First-principles data

Calculations on a Se atom occupying an As lattice site (site 2 of 7) in In6Ga2PAs7 (Pm) (1 of 14 replaced) with r2SCAN meta-GGA yield a lattice constant a of 5.975 Å, a lattice constant b of 4.233 Å, a lattice constant c of 17.06 Å, a mean distance from the doped site to its 4 nearest neighbours of 2.740 Å and a change in volume per atom of 1.281 %.
Calculations on Ge3Si2 (Cm) with DFT-LDA yield a lattice constant a of 20.33 Å, a lattice constant b of 3.917 Å, a lattice constant c of 5.532 Å, a density of 4.295 g/cm³, a mean distance to the nearest neighbour of 2.376 Å and a β of the conventional cell of 105.8 °.
With GGA-PBE, we obtain for HgZn3S4 (Cm) a lattice constant a of 14.63 Å, a lattice constant b of 3.927 Å, a lattice constant c of 6.839 Å, a density of 5.007 g/cm³, a mean distance to the nearest neighbour of 2.386 Å and a β of the conventional cell of 117.6 °.
Calculations on a Ga atom occupying a Ge lattice site (site 3 of 12) in Ge6Si (Cm) (doped with 8.33% gallium) with GGA-PBEsol yield a lattice constant a of 13.30 Å, a lattice constant b of 3.992 Å, a lattice constant c of 11.98 Å, a mean distance from the doped site to its 4 nearest neighbours of 2.446 Å and a change in volume per atom of 0.428 %.
Calculations on B substituting for C in TaNbCN (P3m1) (1 in 9) with GGA-PBEsol yield a lattice constant a of 3.020 Å, a lattice constant c of 5.438 Å, a mean distance from the doped site to its 6 nearest neighbours of 2.213 Å and a change in volume per atom of 0.535 %.
With GGA-PBE, we obtain for La3Sn7 (Cmmm) a lattice constant a of 4.634 Å, a lattice constant b of 26.33 Å and a lattice constant c of 4.730 Å. In experiments on it, a = 4.592, b = 26.19, c = 4.681 Å (293 K, diffraction, on the paper's own axes).
With r2SCAN+D3(BJ), we obtain for a Bi atom occupying a Hf lattice site in HfTaTe4 (P-3m1) (1 of 4 replaced) a lattice constant a of 3.889 Å, a lattice constant c of 13.55 Å, a mean distance from the doped site to its 6 nearest neighbours of 3.003 Å and a change in volume per atom of 2.949 %.
Calculations on an As atom occupying a Te lattice site in MoSeTe (P-6m2) (1 of 8 replaced) with rev-vdW-DF2 yield a lattice constant a of 3.387 Å, a lattice constant c of 13.48 Å, a mean distance from the doped site to its 3 nearest neighbours of 2.570 Å and a change in volume per atom of -2.008 %.
With GGA-PBEsol, we obtain for a S atom occupying a Sb lattice site in LiGaGe-type LiZnSb (doped with 25% sulfur) a lattice constant a of 4.399 Å, a lattice constant c of 6.741 Å, a mean distance from the doped site to its 10 nearest neighbours of 2.799 Å and a change in volume per atom of -5.036 %.
With r2SCAN meta-GGA, we obtain for a Pb atom occupying a Ga lattice site (site 1 of 2) in Ga2AlAs3 (P3m1) (1 of 8 replaced) a lattice constant a of 4.067 Å, a lattice constant c of 9.931 Å, a mean distance from the doped site to its 4 nearest neighbours of 2.723 Å and a change in volume per atom of 4.014 %.
With r2SCAN+D3(BJ), we obtain for a Te atom occupying a Br lattice site (2-fold site) in Mo2SBr2 (Cmcm) (1 of 12 replaced) a lattice constant a of 17.50 Å, a lattice constant b of 6.620 Å, a lattice constant c of 12.00 Å, a mean distance from the doped site to its 2 nearest neighbours of 2.772 Å and a change in volume per atom of 0.719 %.
Calculations on a (001) slab of CaGe (thickness t ≈ 8 Å) with DFT-LDA yield a lattice constant a of 4.427 Å, a lattice constant b of 10.59 Å, a mean distance to the nearest neighbour of 2.778 Å and a height between the outermost atoms of 6.224 Å.
With GGA-PBE, we obtain for a 2D sheet of Cd2HgCl6 a lattice constant a of 3.925 Å, a lattice constant b of 20.45 Å and a height between the outermost atoms of 2.921 Å.
Calculations on LiCl (Immm) (biaxially strained by +1.5% in the (110) plane) with GGA-PBEsol yield a lattice constant a of 3.554 Å, a lattice constant b of 3.632 Å and a lattice constant c of 5.137 Å.
With GGA-PBE, we obtain for a W atom occupying a Mo lattice site in MoGeSi (Cmcm) (doped with 25% tungsten) a lattice constant a of 4.644 Å, a lattice constant b of 8.075 Å, a lattice constant c of 4.637 Å, a mean distance from the doped site to its 10 nearest neighbours of 2.681 Å and a change in volume per atom of 0.166 %.
Calculations on eta-Hf3N2 (R-3m) with r2SCAN meta-GGA yield a lattice constant a of 3.209 Å and a lattice constant c of 23.31 Å. When Hf3N2 (R-3m) is measured, a = 3.206, c = 23.26 Å (ε, X-ray powder diffraction).
Calculations on a Zn atom occupying an Ag lattice site (site 3 of 4) in AgAl (Pm) (+1.5% equibiaxial strain parallel to (001), Zn doping level 25%) with GGA-PBEsol yield a lattice constant a of 5.663 Å, a lattice constant b of 2.981 Å, a lattice constant c of 7.828 Å, a mean distance from the doped site to its 12 nearest neighbours of 2.840 Å and a change in volume per atom of 0.173 %.
Calculations on a Sn atom occupying an Al lattice site (next to 6 Al and 6 Ta) in Ta2HfAlC2 (P-6m2) (1 of 6 replaced) with GGA-PBE yield a lattice constant a of 3.199 Å, a lattice constant c of 19.22 Å, a mean distance from the doped site to its 12 nearest neighbours of 3.066 Å and a change in volume per atom of 0.975 %.
Calculations on Hf2N2S (P63/mmc) with GGA-PBEsol yield a lattice constant a of 3.557 Å, a lattice constant c of 12.63 Å, a density of 10.01 g/cm³, a mean distance to the nearest neighbour of 2.234 Å and a shortest distance between two atoms of 2.099 Å.
Calculations on ScCu3In2O6 (C2/m) with GGA-PBEsol yield a lattice constant a of 5.680 Å, a lattice constant b of 9.841 Å and a lattice constant c of 6.022 Å.
Calculations on an As atom occupying a S lattice site in B4 MgS (doped with 6.25% arsenic) with r2SCAN meta-GGA yield a lattice constant a of 4.058 Å, a lattice constant c of 6.418 Å, a mean distance from the doped site to its 4 nearest neighbours of 2.597 Å and a change in volume per atom of 1.296 %.
Calculations on a Se atom occupying a Sb lattice site (next to 1 Al and 3 In) in InAl3AsSb3 (R3m) (doped with 8.33% selenium) with r2SCAN meta-GGA yield a lattice constant a of 4.338 Å, a lattice constant c of 42.65 Å, a mean distance from the doped site to its 4 nearest neighbours of 2.698 Å and a change in volume per atom of -0.622 %.
With GGA-PBEsol, we obtain for a Si atom occupying an Al lattice site in AlVC2 (P63mc) (1 of 8 replaced) a lattice constant a of 3.282 Å, a lattice constant c of 9.741 Å, a mean distance from the doped site to its 4 nearest neighbours of 1.889 Å and a change in volume per atom of -1.243 %.
Calculations on HfZrH4 (C2/m) with GGA-PBE yield a lattice constant a of 5.583 Å, a lattice constant b of 3.513 Å, a lattice constant c of 5.598 Å, a density of 8.472 g/cm³, a mean distance to the nearest neighbour of 2.052 Å and a β of the conventional cell of 102.2 °.
Calculations on a Ga atom occupying a Cd lattice site (site 3 of 3) in Th8Cd3Cu (P422) (1 of 6 replaced) with r2SCAN meta-GGA yield a lattice constant a of 7.799 Å, a lattice constant c of 5.603 Å, a mean distance from the doped site to its 2 nearest neighbours of 2.775 Å and a change in volume per atom of -0.912 %.
With GGA-PBE, we obtain for a La atom occupying a Ba lattice site in Ba2NbRuO6 (Fm-3m) (1 of 8 replaced) a lattice constant a of 8.133 Å, a mean distance from the doped site to its 12 nearest neighbours of 2.792 Å and a change in volume per atom of -0.454 %.
With r2SCAN meta-GGA, we obtain for Cu substituting for Zn in Mg3ZnO4 (P2/m) (1 in 4) a lattice constant a of 5.155 Å, a lattice constant b of 2.992 Å, a lattice constant c of 9.911 Å, a mean distance from the doped site to its 6 nearest neighbours of 2.126 Å and a change in volume per atom of -0.111 %.
Calculations on Pt2GeSi (P21/m) with GGA-PBEsol yield a lattice constant a of 5.650 Å, a lattice constant b of 3.647 Å, a lattice constant c of 6.016 Å, a density of 13.15 g/cm³, a mean distance to the nearest neighbour of 2.438 Å and a β of the conventional cell of 90.35 °.
With GGA-PBEsol, we obtain for Bi4TeSe (P-3m1) a lattice constant a of 4.253 Å and a lattice constant c of 24.27 Å.
Calculations on B2 TiFe with GGA-PBEsol yield a lattice constant a of 2.917 Å, a density of 6.942 g/cm³, a mean distance to the nearest neighbour of 2.526 Å and a shortest distance between two atoms of 2.526 Å. When TiFe (Pm-3m) is measured, a = 2.976 Å and the density is 6.5 g/cm³ (CsCl type).
Calculations on In4PAs2Sb (Pmm2) with GGA-PBEsol yield a lattice constant a of 4.341 Å, a lattice constant b of 8.717 Å and a lattice constant c of 6.127 Å.
With GGA-PBEsol, we obtain for Mg4GeSiO8 (I-4) a lattice constant a of 7.031 Å and a lattice constant c of 6.579 Å.